Calculated properties

Pd3Pt2 (space group I4/mmm) (ε_biax = +0.5% in the (110) plane) was studied in r2SCAN, where its cell parameter a equals 2.765 Å, its unit-cell parameter c equals 19.70 Å, its mass per unit volume equals 15.64 g/cm³, its average nearest-neighbor distance equals 2.764 Å, its distance from palladium to the closest atom in its first coordination shell equals 2.762 Å and its largest Pd–ligand distance in the first coordination shell equals 2.787 Å.
ordered Ge0.75Si0.25O2 (space group R-3) was studied in HSE06, where its calculated energy band gap equals 3.64 eV.
Ca2Ba2Li4SbAs3 (space group Cm) was studied in HSE06, where its mean bond length at the As site for 3-fold coordination equals 2.660 Å and its mean bond length at the Sb site for 3-fold coordination equals 2.737 Å.
Within PBEsol, Al6SbAs5 (space group Cm) (constrained to the Ga6SbAs5 lattice) is found to have a lowest zone-center optical phonon frequency (negative if imaginary) of 37.89 1/cm.
Al3PAsSb (space group P3m1) was studied in PBEsol (remark: without LO-TO splitting), where its ω_max(Γ) equals 415 1/cm.
AlMg2NaS4 (space group I-42m) was studied in PBEsol, where its static dielectric constant ε_0 equals 6.9.
Experimentally, ScSbNi2O6 (R3) has an ordered moment of 1.72 μB (for Ni, 4 K, neutron powder diffraction). Within r2SCAN, ScSbNi2O6 (space group R3) (remark: not the ground state) is found to have a maximum local spin moment of 1.677 μB.
CdRb2F2I2 (space group I4/mmm) was studied in B3LYP+SOC (remark: doubtful: it relaxed to a cell whose proportions differ from the given one's by over 8%; without LO-TO splitting), where its ω_max(Γ) equals 202 1/cm.
Zn2Cd2Mg2Te5Se (space group Pm) was studied in PBEsol, where its formation energy equals -0.57 eV atom⁻¹.
PdRuNb (space group P6_3/mmc) was studied in vdW-DF-cx, where its V/N equals 15.3 Å³/atom.
Within PBEsol, SrW2O6 (space group C2/m) (-1% biaxial strain in the (001) plane) is found to have a calculated energy band gap of 1.27 eV.
InAlTe2 (space group I4/mcm) was studied in r2SCAN, where its lowest zone-center optical phonon frequency (negative if imaginary) equals -33.98 1/cm.
LaIrH6 (space group R-3m) (-2.4% biaxial strain in the (11-20) plane) was studied in r2SCAN+D3(BJ), where its V/N equals 8.9 Å³/atom.
Within PET-OMAD-S (machine-learned potential), ZnIrCa (space group Imma) (remark: without LO-TO splitting) is found to have an ω_max(Γ) of 251 1/cm.
AuNb2C (space group R-3m) was studied in r2SCAN, where its lowest zone-center optical phonon frequency (negative if imaginary) equals 74.74 1/cm.
Within SevenNet-0+D3(BJ) (machine-learned potential), Ti3SO5 (space group P31m) is found to have a V/N of 13.4 Å³/atom.
Within HSE06, Zn4PbSeTe4 (space group R3m) is found to have a mass per unit volume of 5.731 g/cm³, an average nearest-neighbor distance of 2.652 Å, a cell parameter a of 4.313 Å, a unit-cell parameter c of 57.10 Å and a ⟨d_NN⟩ (Pb site, 4-fold coordination) of 3.124 Å.
Cu2ZnGeSe3Te (space group Cm) was studied in HSEsol, where its V/N equals 22.5 Å³/atom.
Within MACE-MPA-0 (machine-learned potential), RhCr (space group P4/mmm) is found to have a lowest zone-center optical phonon frequency (negative if imaginary) of 151.1 1/cm.
Rh2MnAl (space group P4/mmm) was studied in MS2, where its total magnetic moment per atom equals 1.04 μ_B/atom.
Within MS2, Al5Ti3 (space group Cmmm) is found to have a V/N of 15.8 Å³/atom.
Pb2SnSTe2 (space group P3m1) (+1.6% biaxial strain in the (0001) plane, other dimensions held) was studied in PBEsol, where its energy difference ΔE with respect to the unstrained lattice equals 5.092 meV atom⁻¹ and its avg. in-plane stress (+ = tension) equals 1.648 GPa.
ZnSiPAs (space group I2_12_12_1) was studied in PBEsol, where its lowest zone-center optical phonon frequency (negative if imaginary) equals 83.89 1/cm.
AlAgGeSeS3 (space group P1) was studied in PBEsol, where its conduction-band effective mass equals 0.25 m0.
Sn2Ge3C (space group P3m1) (+1.2% biaxial strain in the (10-10) plane) was studied in MACE-MPA-0 (machine-learned potential) (remark: without LO-TO splitting), where its ω_max(Γ) equals 456 1/cm.
Within r2SCAN, AgNi4 (space group R-3m) is found to have a total magnetic moment per atom of 0.58 μ_B/atom.
Mg2HgTe3 (space group Cc) was studied in LDA, where its directional harmonic mean hole mass ⟨1/m_h*⟩⁻¹ equals 0.261 m0.
Measurements on Sb2Te (P-3m1) find a = 4.272, c = 17.633 Å. hexagonal Sb2Te (space group P-3m1) was studied in r2SCAN+D3(BJ), where its cell parameter a equals 4.308 Å, its unit-cell parameter c equals 17.78 Å, its mass per unit volume equals 6.472 g/cm³, its average nearest-neighbor distance equals 2.981 Å, its distance from tellurium to the closest atom in its first coordination shell equals 3.004 Å and its largest Te–ligand distance in the first coordination shell equals 3.166 Å.
Within PBEsol, AlPtLu2 (space group Amm2) is found to have a polycrystalline Poisson's ratio ν (Hill average) of 0.379, a longitudinal wave velocity of the polycrystalline aggregate of 3.312 km s⁻¹, a polycrystalline transverse sound velocity of 1.463 km s⁻¹ and a θ_D from the mean sound velocity of 176.7 K.
Within r2SCAN, AlV4C2P (space group P-6m2) is found to have a formation energy of -0.72 eV atom⁻¹.
Within PBEsol, Fe6SiGe2 (space group P-62m) (remark: without LO-TO splitting) is found to have an ω_max(Γ) of 424 1/cm.
Al4NP2Sb (space group P3m1) was studied in r2SCAN, where its mass per unit volume equals 3.221 g/cm³, its average nearest-neighbor distance equals 2.232 Å, its cell parameter a equals 3.797 Å, its unit-cell parameter c equals 12.62 Å and its average first-shell bond length around the Al site equals 2.324 Å.